hydroxylated α-cristobalite SiO2(101) (single silanols, 4.9 OH/nm²), band of the C-C stretch of CH bonded to two C (mixed with the bend of CH bonded to two C; the 3rd highest in wavenumber of 4 such; one mode per cell) at the reacting site after the step O-H* + SiPh(OMe)3 → O-SiPh(OMe)2* + MeOH, 1.6 nm² cell by PBEsol (remark: not checked against measurements; another conformer than in r2SCAN+rVV10; the product may have lower forms) → infrared intensity (per cell, field normal to the surface) 0.7 km/mol
4H-SiC (P63mc), interstitial Ru, net spin 0 μB at charge +2 and 1 μB at charge +1 by HISS (remark: such barriers missed their lab check, and real ones can be far lower) → Marcus capture barrier (electron capture at charge +2) 0.40 eV, classical capture barrier from the configuration-coordinate curves (hole capture at charge +1) 1.44 eV, Marcus capture barrier (hole capture at charge +1) 2.17 eV
H at an interstitial site in amorphous In-Al-Zn oxide (In:Al:Zn = 3:1:2 at. ratio), 154-atom sample no. 1 by DD-PBE0 (remark: a learned potential made the glass; not checked against measurements) → transition level below conduction band (+1/-1, between each charge's most stable site, counting only the hydride at -1) -0.48 eV, transition level below conduction band (+1/-1, between each charge's most stable site) -0.15 eV
second transition state in the aqueous cleavage of the Si-N bond of Si(SiH3)2(NH2)-NHSiH3 (a cluster model of silicon-rich nitride) by HF, 3 further explicit waters, etchant at 1 mol/L, associative path; at this point: 2 H transfers by B3LYP-D4/C-PCM → Si-N distance (bond to the leaving group) 1.985 Å, magnitude of the imaginary frequency 653 cm-1
a single Na adatom on Au(100) by transition-state theory on RPBE with r2SCAN+rVV10's prefactor (remark: the same calculation in r2SCAN+rVV10 missed its lab check on barriers) → rate per path of hopping in the easiest direction (25 °C) 1.6e+09 s⁻¹, rate per path of hopping in the easiest direction (100 °C) 7.2e+09 s⁻¹, rate per path of hopping in the easiest direction (250 °C) 3.9e+10 s⁻¹, rate per path of hopping in the easiest direction (400 °C) 1e+11 s⁻¹
gallium on the silicon site near the interface of Si3N4 on polar-face GaN, 4.0 Å into the amorphous Si3N4 from interface 1, the Ga face, (0001), of GaN against Si3N4, at a site bonded to 4 N by r2SCAN (remark: one site in one model; shallow levels aren't counted; its rebonding leaves an atom further out short of a bond) → stable charge with the Fermi level at the VBM of GaN 1 e, stable charge with the Fermi level at the CBM of GaN -1 e
amorphous InGaZnO4 with a surface OH density of 6.9 nm⁻², band of the antisymmetric Si-Cl stretch of Cl bonded to Si (3 modes per cell) at the reacting site before the step O-Si(SiCl3)Cl2* + H2O → O-Si(SiCl3)Cl(OH)* + HCl (earlier: Si2Cl6 binds at O-H and loses Cl as HCl; SiCl3 = trichlorosilyl), 1.2 nm² cell by rev-vdW-DF2 (remark: not checked against measurements; one small patch, and a learned potential made the glass) → infrared intensity (per cell, field normal to the surface) 100 km/mol
monoclinic HfO2 (P21/c), Al on Hf's site next to Nb on Hf's site, in its lowest form at each charge by DD-r2SCAN (remark: the pair may not be bound; the supercell may bias an open shell's anisotropy; not checked against measurements) → lowest principal value of the elastic dipole (positive if it expands the crystal) (charge -2, Fermi level at the valence band top) -14.5 eV, middle principal value of the elastic dipole (positive if it expands the crystal) (charge -2, Fermi level at the valence band top) 0.1 eV, highest principal value of the elastic dipole (positive if it expands the crystal) (charge -2, Fermi level at the valence band top) 4.4 eV
a shorted capacitor of polar (Pca21) ZrO2 (111) between Pd(111) electrodes, 6 cation planes thick, fcc Pd strained to fit the film, abrupt single-domain model, polarization counted from cubic fluorite by spin-polarized r2SCAN+rVV10 on geometries relaxed without spin (remark: the same calculation in HSE06 missed its lab check) → electron barrier (interface that the polarization points away from) 2.14 eV, electron barrier (interface that the polarization points toward) 1.98 eV, hole barrier (interface that the polarization points away from) 2.25 eV, hole barrier (interface that the polarization points toward) 2.41 eV
amorphous Ga-Zn oxide (Ga:Zn = 5:1), Ga atom (bonded to 4 O at 1.80 to 1.89 Å) (the 2nd highest in coupling of 3 such), defect-free, quenched sample 5 by r2SCAN (remark: such values missed their lab check; a learned potential made the glass; the sign means little, as η is near 1) → quadrupole coupling C_Q of ⁷¹Ga -17.4 MHz, field-gradient asymmetry η 0.93
amorphous InGaZnO_x (In/Ga/Zn molar ratio 2/1/3), Zn atom (bonded to 4 O; 2.87 Å from the defect) at an O vacancy holding one H (charge -1; as H on metal; the missing O was bonded to 2 In and 2 Zn; nearest metals Zn at 1.5 Å, In at 1.7 Å, Zn at 2.1 Å, In at 2.5 Å and In at 3.5 Å) by r2SCAN (remark: such values missed their lab check; a learned potential made the glass; it may ionize in a larger cell; metals trap two of the electrons, and in HSE06 such forms are almost never as stable as charge +1) → quadrupole coupling C_Q of ⁶⁷Zn -18.5 MHz, field-gradient asymmetry η 0.43
hydroxylated anatase TiO2(001) surface (4.7 terminal OH/nm²), C atom (in C7H11NTi; bonded to 3 H and N; one of 2 alike) of the adsorbed product of the step O-H* + O-Ti(C5H5)(NMe2)2* → (O)2Ti(C5H5)(NMe2)* + HNMe2 (earlier: TiCp(NMe2)3 binds at O-H and loses NMe2 as HNMe2), coverage 0.78 per nm² by r2SCAN ΔSCF on r2SCAN+rVV10 geometries (remark: not checked against measurements; the real surface's full reconstruction is left out; the product may have lower forms) → core-level C 1s binding-energy shift (relative to C bonded to 3 H and N in gaseous TiCp(NMe2)3) -0.07 eV, initial-state part of the C 1s shift (relative to C bonded to 3 H and N in gaseous TiCp(NMe2)3) 0.88 eV, final-state (screening) part of the C 1s shift (relative to C bonded to 3 H and N in gaseous TiCp(NMe2)3) -0.95 eV
indium zinc oxide (amorphous, 1 In per 2 Zn), In atom (bonded to 5 O and 1 H; to 5 O without the defect; 1.94 Å from the defect) at an O vacancy holding one H (charge +1; as H on metal; the missing O was bonded to 2 In and 2 Zn; nearest metals Zn at 1.9 Å, In at 2.0 Å, Zn at 2.3 Å, In at 2.4 Å and Zn at 3.3 Å) by r2SCAN (remark: such values missed their lab check, which had only other elements; a learned potential made the glass) → quadrupole coupling C_Q of ¹¹⁵In 239 MHz, field-gradient asymmetry η 0.69
ScI3 on Al/Sc-terminated Al3Sc(111) in the presence of preadsorbed C2H5 (5.2 × 10¹⁴ cm⁻²), 1.16 nm² cell by r2SCAN+rVV10//rev-vdW-DF2 (remark: the same calculation in rev-vdW-DF2 missed its lab check on clean surfaces) → adsorption energy (negative if bound) -1.48 eV
orthorhombic-phase (100) Hf0.5Zr0.5O2 on top of a-SiO2, Zr atom (bonded to 1 H at 2.05 Å and 6 O at 2.05 to 2.42 Å; bonded to the added H; 1.4 Å into the orthorhombic Hf0.5Zr0.5O2 from the interface) at an O vacancy with added H (charge +1; 0.4 Å into the orthorhombic Hf0.5Zr0.5O2 from the interface) in a stack by HSE06 ΔSCF (remark: atoms' shifts narrowly missed their lab check; one small model of the interface; the alloy is an ordered stand-in; includes a wider rearrangement of the stack) → core-level Zr 3d binding-energy shift (relative to the mean line inside the orthorhombic Hf0.5Zr0.5O2 without the defect) 0.61 eV
indium zinc oxide (amorphous, 5 In per 1 Zn), O atom (bonded to 3 In; 3.68 Å from the defect) at interstitial H (charge -1; as H on metal; nearest metals In at 1.9 Å, In at 1.9 Å, In at 2.3 Å, In at 3.0 Å and Zn at 3.6 Å) by r2SCAN (remark: such values missed their lab check; a learned potential made the glass; usually not the lowest form at this charge) → quadrupole coupling C_Q of ¹⁷O 6.06 MHz, field-gradient asymmetry η 0.24
the reaction HCOOH* → COOH* + H* on Ru(10-15) precovered with 1.8 acac per nm², 1.69 nm² cell, acac: acetylacetonate by harmonic transition-state theory on r2SCAN+rVV10//rev-vdW-DF2 (remark: the same calculation in rev-vdW-DF2 missed its lab check on clean surfaces' barriers; any barrier to entering the layer is left out; the saddle is mainly another motion than the bond's breaking) → log10 of the reaction probability per collision from the gas (300 °C, if the layer doesn't block it) 0.0
Ge_Ga near the interface of Al2O3-capped, cation-terminated In0.5Ga0.5As(001), 3.6 Å into the In0.5Ga0.5As from interface 1, the upper cation-terminated (001) face of In0.5Ga0.5As against Al2O3 by r2SCAN (remark: one site in one model; shallow levels aren't counted) → stable charge across the gap of In0.5Ga0.5As 1 e
B penetration into Ir(100), 1.7 B atoms/nm², from its most stable site up to 2.15 Å deep to that 2.15 to 4.3 Å deep by r2SCAN+rVV10 on rescaled rev-vdW-DF2 geometries (remark: not checked against measurements; the real surface reconstructs, unlike this one; a host atom moved far off its site; the saddle leads to a state with a displaced host atom; not the effective barrier, as the route passes a lower minimum that would trap the atom) → energy of the saddle point relative to the starting site (without zero-point energy) 1.72 eV
H-terminated Si(100)-(2×1) (one H per dimer atom), etch step (*Si)2(*SiH)SiF + HF(g) + H2O(g) → (*Si)2SiF2 + *SiH2 + H2O(g) (HF breaking the Si-Si dimer bond, with H2O as the proton's relay; doped with As; As in place of a subsurface Si, two bonds from the site), 1.18 nm² cell by HSE06-D3(BJ)//r2SCAN+rVV10 (remark: r2SCAN+rVV10 missed its lab check on barriers; a higher saddle may lie on the way; a state is metallic, and so sensitive to the k-mesh; for very heavy doping, and the dopant's effect is uncertain by about 0.1 eV; its electronic state is in doubt; the saddle covers only part of the step) → activation barrier (from the adsorbed state) 1.23 eV
HZO (HfZrO4) (Pc), sulfur atom occupying an oxygen lattice site, polar orthorhombic phase, Hf and Zr in alternate (001) planes, charge -1, spin 1/2, on the O site with 1 Hf and 2 Zr at a mean 2.11 Å, about C1 symmetry, nucleus: O with 2 Zr at 2.13 to 2.14 Å and 2 Hf at 2.15 to 2.20 Å, 2.13 Å from the atom with the most spin by r2SCAN on HSE06 geometries (remark: in a test radical the isotropic part was over 25% off the all-electron value) → isotropic ¹⁷O hyperfine coupling a -2.99 MHz, axial ¹⁷O hyperfine coupling b (A∥ = a + 2b) -5.44 MHz
monoclinic Ni3Sn4 (C2/m) by PBEsol → lattice constant a 12.1147 Å, lattice constant b 4.0329 Å, lattice constant c 5.1883 Å [experiment: a = 12.214, b = 4.06, c = 5.219 Å (diffraction, on the paper's own axes)]
F on S's site in free-standing monolayer GeS (puckered) by rev-vdW-DF2 (remark: the same atoms are lower as another defect; such values missed their lab check) → transition level above valence band (0/-1) 1.08 eV, transition level below conduction band (0/-1) 0.58 eV, transition level relative to the vacuum level (0/-1) -4.08 eV
bare amorphous Al2O3, Ga atom (in C2H6Ga; bonded to 2 C, and to 2 O of the surface) of reacted GaMe3 (split into C2H6Ga (on O) and CH3 (on Al)), coverage 0.90 per nm² by r2SCAN+rVV10 (remark: one small patch, and a learned potential made the glass; other products may be lower) → shortest bond length Ga-C 1.94 Å, longest bond length Ga-C 1.95 Å, shortest bond length Ga-O (to the surface) 1.92 Å, longest bond length Ga-O (to the surface) 2.23 Å, height above the adsorbate-free surface's top heavy atom 1.2 Å
CoSi2(111) (bare, Si-Co-Si termination), surface Co atom (bonded to 6 Si, and to Cl of the adsorbate; 0.6 Å below the adsorbate-free surface's top heavy atom) beside reacted PCl3 (split into P (on Co and Si), 2 × Cl (on Si) and Cl (on Co and Si)), coverage 0.91 per nm² by r2SCAN ΔSCF on r2SCAN+rVV10 geometries (remark: its lab check passed, but had no case like this; other products may be lower) → core-level Co 2p3/2 binding-energy shift (relative to the substrate's own line) -0.40 eV, initial-state part of the Co 2p3/2 shift (relative to the substrate's own line) -0.21 eV, final-state (screening) part of the Co 2p3/2 shift (relative to the substrate's own line) -0.19 eV
β-Si3N4(0001) (NH2: 6.0 nm⁻², NH: 6.0 nm⁻²), band of the umbrella of CH3 bonded to O (2 modes per cell) at the reacting site after the step N-H* + SiPh(OMe)3 → N-SiPh(OMe)2* + MeOH, 1.5 nm² cell by PBEsol (remark: such values missed their lab check in r2SCAN+rVV10; the product may have lower forms) → harmonic wavenumber (intensity-weighted mean) 1403 cm-1
Ge-Ge bond rupture of GeH-Ge under attack by OH⁻ in aqueous solution, at a corner of a ten-atom cage of germanium with H caps, as on a (111) face (cluster model), 3 further explicit waters, etchant at 1 mol/L, direct path with no adduct by r2SCAN-D4/SMD//B3LYP-D4 (remark: this method missed its lab check; the change with temperature is unreliable; ωB97M-V's barriers for Ge and SiGe are far above those from measured etch rates) → log10 of the Eyring rate per bond in s⁻¹ (80 °C, 1 mol/L of etchant) -4.6
zinc at a Σ7 (321)[-111] symmetrical tilt grain boundary in face-centered cubic rhodium, 1.23 solute atoms per nm² by RPBE (remark: the same calculation in r2SCAN missed its lab check) → segregation energy from its most stable site in bulk Rh (negative if bound) (most stable site) -0.14 eV
cubic carbon (C) (Fd-3m), substitutional molybdenum dopant, charge +2, Mo relaxed off the site, no free-carrier scattering, 1e20 defects/cm³ by PBEsol (partly with r2SCAN force constants) + T-matrix and Boltzmann transport (remark: the same calculation in r2SCAN missed its lab check on dopants that give free carriers; from a small supercell, whose images affect the defect strongly) → lattice thermal conductivity at 300 K (with only the defect's mass change) 557 W/(m K), lattice thermal conductivity at 300 K (with only the defect's force-constant change) 698 W/(m K)
added oxygen atom in amorphous Cu50Zr50, in one cell, at the highest saddle of the easiest endless path, with nearby atoms Zr 2.04, Zr 2.05, Zr 2.06, Cu 2.07 Å away by r2SCAN (remark: a learned potential made the glass; no mode is imaginary here, as the unstable one also moves the host) → vibrational frequency of O in the fixed host (lowest of three modes) 177 cm⁻¹, vibrational frequency of O in the fixed host (middle of three modes) 462 cm⁻¹, vibrational frequency of O in the fixed host (highest of three modes) 504 cm⁻¹
BN (F-43m), C on N's site next to a vacancy of B, charge 0, spin 1, about C3v symmetry, nucleus: B with 4 N at 1.56 Å, 2.89 Å from the atom with the most spin, mean of 3 alike by DD-PBE0 on HSE06 geometries → isotropic ¹¹B hyperfine coupling a -1.06 MHz, axial ¹¹B hyperfine coupling b (A∥ = a + 2b) 0.39 MHz, quadrupole coupling eQVzz/h of ¹¹B 0.01 MHz, net spin on the atom (in its Voronoi cell) -0.002 electrons
hydroxylated m-ZrO2(-111) at a bridging OH coverage of 4.5 nm⁻², surface O atom (bonded to 3 Zr, and to Hf of the adsorbate; 0.6 Å below the adsorbate-free surface's top heavy atom) beside intact adsorbed HfI4, coverage 0.75 per nm² by r2SCAN ΔSCF on r2SCAN+rVV10 geometries (remark: its lab check passed, but had no case like this; a bond of the surface opens) → core-level O 1s binding energy (from the vacuum level of the adsorbate-free surface, calibrated to one measured line) 534.93 eV, core-level O 1s binding-energy shift (relative to the substrate's own line) 0.27 eV, initial-state part of the O 1s shift (relative to the substrate's own line) 0.47 eV, final-state (screening) part of the O 1s shift (relative to the substrate's own line) -0.20 eV